Simulation summary

* fcc Ni: r2SCAN stiffness matrix element C12 171.8 GPa, stiffness matrix element C44 147.6 GPa, highest spin magnetic moment among all atomic sites 0.821 μB, νH 0.286, longitudinal sound velocity vl (polycrystalline) 6.263 km/s, speed of sound (shear waves, polycrystal) 3.430 km/s [lab value: C12 = 153 GPa (fcc, 300 K), C44 = 118.5 GPa (single crystal, magnetically saturated), ordered moment = 0.62 μB (for Ni, neutron scattering), Poisson's ratio = 0.3 (fcc), longitudinal speed of sound = 6040 m/s (298 K), transverse speed of sound = 3.13 km/s]
* Mn [Im-3m]: PBEsol (remark: not the ground state) stiffness matrix element C12 257.0 GPa, stiffness matrix element C44 144.2 GPa, highest spin magnetic moment among all atomic sites 0.687 μB, νH 0.399 [lab value: Mn (I-43m): Poisson's ratio = 0.24 (polycrystal, derived from measured elastic moduli); Mn (α, I-43m): ordered moment = 1.9 μB (for Mn, site I, low temperature)]
* HfCo2 [Fd-3m]: PBEsol (remark: doubtful) stiffness matrix element C12 135.0 GPa, νH 0.270, longitudinal sound velocity vl (polycrystalline) 5.111 km/s
* fcc Co: LDA stiffness matrix element C12 221.0 GPa, stiffness matrix element C44 185.9 GPa, highest spin magnetic moment among all atomic sites 1.617 μB, νH 0.292, longitudinal sound velocity vl (polycrystalline) 6.805 km/s, speed of sound (shear waves, polycrystal) 3.690 km/s [lab value: C12 = 160 GPa (298 K), C44 = 92 GPa (298 K), Poisson's ratio = 0.337 (β (fcc), 298 K); Co (P63/mmc): transverse speed of sound = 3.1 km/s (293 K); Co (cubic close-packed (fcc), nanocrystalline, Fm-3m): ordered moment = 1.8 μB (film, 21.6 nm, for Co, 300 K, SQUID magnetometry); Co (hcp, P63/mmc): longitudinal speed of sound = 5798 m/s, or 5.798 km/s (polycrystal)]
* PtMnAs [F-43m]: PBEsol stiffness matrix element C12 134.5 GPa, stiffness matrix element C44 27.65 GPa, highest spin magnetic moment among all atomic sites 3.734 μB, νH 0.438, longitudinal sound velocity vl (polycrystalline) 3.995 km/s, speed of sound (shear waves, polycrystal) 1.331 km/s
* Mn₂Pd [P-3m1]: PBE (remark: not the ground state) stiffness matrix element C12 54.78 GPa, stiffness matrix element C13 37.71 GPa, stiffness matrix element C33 212.3 GPa, stiffness matrix element C44 45.12 GPa, highest spin magnetic moment among all atomic sites 3.453 μB, νH 0.262
* Cu [Fm-3m]: PBE (remark: doubtful) stiffness matrix element C12 131.5 GPa, νH 0.341, longitudinal sound velocity vl (polycrystalline) 4.978 km/s [lab value: C12 = 121.4 GPa (fcc), Poisson's ratio = 0.34 (isotropic), longitudinal speed of sound = 5.01 km/s (298 K)]
* bcc Fe: r2SCAN stiffness matrix element C12 152.2 GPa, stiffness matrix element C44 109.1 GPa, highest spin magnetic moment among all atomic sites 2.821 μB, speed of sound (shear waves, polycrystal) 2.975 km/s, θD from elastic constants 434.6 K [lab value: C12 = 140 GPa (α, 298 K), C44 = 116 GPa (α (ferrite), single crystal), ordered moment = 2.18 μB (for Fe, net of 3d and 4s parts, neutron diffraction), transverse speed of sound = 3.11 km/s (polycrystal, 300 K), Debye temperature = 467 K (bulk Fe, approximate value)]
* SrFeO2 [P4/mmm]: PBEsol stiffness matrix element C12 64.10 GPa, stiffness matrix element C13 65.05 GPa, stiffness matrix element C33 155.6 GPa, stiffness matrix element C44 69.06 GPa, highest spin magnetic moment among all atomic sites 2.780 μB, νH 0.221 [lab value: ordered moment = 3.6 μB (for Fe, 10 K, neutron powder diffraction)]
* L21 GaMnNi₂: PBEsol stiffness matrix element C12 181.8 GPa, stiffness matrix element C44 122.8 GPa, highest spin magnetic moment among all atomic sites 3.190 μB, νH 0.393 [lab value: C12 = 143 GPa (L2_1 austenite, single crystal, 300 K, near-stoichiometric, ultrasound), C44 = 102 GPa (L2_1 austenite, single crystal, 300 K, near-stoichiometric, ultrasound), ordered moment = 3.86 μB (L2_1, for Mn)]
* Al₃Mn [Pm-3m]: PBEsol stiffness matrix element C12 80.61 GPa, stiffness matrix element C44 84.69 GPa, highest spin magnetic moment among all atomic sites 1.994 μB, νH 0.246, longitudinal sound velocity vl (polycrystalline) 7.293 km/s, speed of sound (shear waves, polycrystal) 4.230 km/s
* Ru2FeSn [Fm-3m]: r2SCAN stiffness matrix element C12 170.4 GPa, stiffness matrix element C44 121.9 GPa, highest spin magnetic moment among all atomic sites 3.308 μB, νH 0.302, longitudinal sound velocity vl (polycrystalline) 5.786 km/s, speed of sound (shear waves, polycrystal) 3.079 km/s [lab value: ordered moment = 3.16 μB (for Fe, 15 K, neutron powder diffraction)]
* LiTiCo6C2 [P4/mmm]: PBEsol stiffness matrix element C12 117.0 GPa, stiffness matrix element C13 119.9 GPa, stiffness matrix element C33 384.7 GPa, stiffness matrix element C44 76.69 GPa
* AlFe₂W [Fm-3m], in the NbFe₂Al lattice: PBE stiffness matrix element C12 203.4 GPa, stiffness matrix element C44 121.2 GPa, highest spin magnetic moment among all atomic sites 0.566 μB, νH 0.383
* HfCrN₂ [P4/mmm]: r2SCAN stiffness matrix element C12 135.9 GPa, stiffness matrix element C13 116.5 GPa, stiffness matrix element C33 530.0 GPa, stiffness matrix element C44 144.2 GPa, highest spin magnetic moment among all atomic sites 3.056 μB, νH 0.221
* CsCl-type TiCo: r²SCAN+rVV10 stiffness matrix element C12 105.4 GPa, stiffness matrix element C44 92.70 GPa, highest spin magnetic moment among all atomic sites 1.385 μB, νH 0.266, longitudinal sound velocity vl (polycrystalline) 6.534 km/s, speed of sound (shear waves, polycrystal) 3.687 km/s [lab value: C12 = 129 GPa (rectangular parallelepiped resonance), C44 = 68 GPa (rectangular parallelepiped resonance)]
* MoFe [Pm-3m]: r2SCAN stiffness matrix element C12 169.9 GPa, stiffness matrix element C44 100.8 GPa, highest spin magnetic moment among all atomic sites 2.576 μB, νH 0.337, longitudinal sound velocity vl (polycrystalline) 5.696 km/s, speed of sound (shear waves, polycrystal) 2.823 km/s
* VYO₃ [Pm-3m]: PBE (remark: not the ground state) stiffness matrix element C12 93.49 GPa, stiffness matrix element C44 42.28 GPa, νH 0.337, longitudinal sound velocity vl (polycrystalline) 6.024 km/s, speed of sound (shear waves, polycrystal) 2.990 km/s, θD from elastic constants 446.9 K
* D03 GaFe₃, in the Fe₃Al lattice: PBE stiffness matrix element C12 167.8 GPa, stiffness matrix element C44 133.6 GPa, highest spin magnetic moment among all atomic sites 2.387 μB, νH 0.381 [lab value: unstrained GaFe3 (Fm-3m): ordered moment = 1.7 μB (for Fe)]
* NiLiO₂ [P4/mmm], in the LiTiO₂ lattice: PBEsol stiffness matrix element C12 76.04 GPa, stiffness matrix element C13 66.68 GPa, stiffness matrix element C33 273.5 GPa, stiffness matrix element C44 101.6 GPa, νH 0.236, longitudinal sound velocity vl (polycrystalline) 6.686 km/s
* PtVSi [F-43m]: PBEsol stiffness matrix element C12 168.2 GPa, stiffness matrix element C44 73.36 GPa, highest spin magnetic moment among all atomic sites 1.004 μB
* FeCo₃ [Pm-3m]: PBE stiffness matrix element C12 172.8 GPa, stiffness matrix element C44 131.5 GPa, highest spin magnetic moment among all atomic sites 2.624 μB, νH 0.313, longitudinal sound velocity vl (polycrystalline) 6.103 km/s, speed of sound (shear waves, polycrystal) 3.185 km/s
* MoFe2Al [Fm-3m]: PBE (remark: not the ground state) stiffness matrix element C12 209.3 GPa, stiffness matrix element C44 113.8 GPa, highest spin magnetic moment among all atomic sites 0.479 μB, νH 0.374